DFT results

MoSe2 (P-6m2); r2SCAN+rVV10; volume: 22.6 Å³ per atom
Ti$_5$BSb$_3$ (P6$_3$/mcm); DFT (PBEsol); volume: 16.3 Å³ per atom
bismuth selenide (Bi$_2$Se$_3$) (R-3m); HSE06+D3; volume: 27.3 Å³ per atom [measured: volume 28.38 Å³/atom (diffraction)]
silver bismuth zirconium oxide (AgBi$_{16}$Zr$_{15}$O$_{56}$) (P1); r2SCAN meta-GGA; volume: 14.9 Å³ per atom